Computed values

monoclinic Nb2Ti2Se5Te3 [Pm] by r2SCAN+D3(BJ) -> near-Fermi-level density of states (DOS, window half-width ≈ 0.4 eV) 0.503 states/eV per atom
rhombohedral CdZn3O4 [R3m] by PBEsol -> length of lattice vector a 3.285 Å, unit-cell edge length c 32.94 Å, ρ 6.028 g/cm³, average nearest-neighbour interatomic distance 1.986 Å, shortest bond length from O to its first coordination sphere 1.939 Å, longest O–neighbour distance in the first coordination sphere 2.196 Å
Gd2TiN3 [Immm], -2% biaxial strain in the (100) plane by PBEsol -> volume 12.5 Å^3/atom
B-alpha cesium tin triiodide by r2SCAN -> volume 48.7 Å^3/atom; vs experiment: CsSnI3 (Pnma): volume = 43.59 Å³/atom (300 K, diffraction)
orthorhombic YScAlN3 [Pmmm] by RPBE -> calculated VBM–CBM gap 0.63 eV
tetragonal Zr2N2O [I4/mmm] by PBE+U (remark: doubtful) -> electron effective mass m* 0.32 m_e
rhombohedral VGe2Sb [R3m], +2.4% equibiaxial strain in (0001) by PBEsol -> length of lattice vector a 3.723 Å, unit-cell edge length c 19.76 Å, ρ 6.679 g/cm³, average nearest-neighbour interatomic distance 2.593 Å, shortest bond length from V to its first coordination sphere 2.540 Å, longest V–neighbour distance in the first coordination sphere 2.760 Å
cubic Ba2TiSnO6 [Fm-3m] by PBEsol -> lowest zone-center optical phonon frequency (negative if imaginary) 120.2 cm-1, ⟨ε∞⟩ 5.314, direction-averaged n(0) 2.305, birefringence (ne − no) 0.000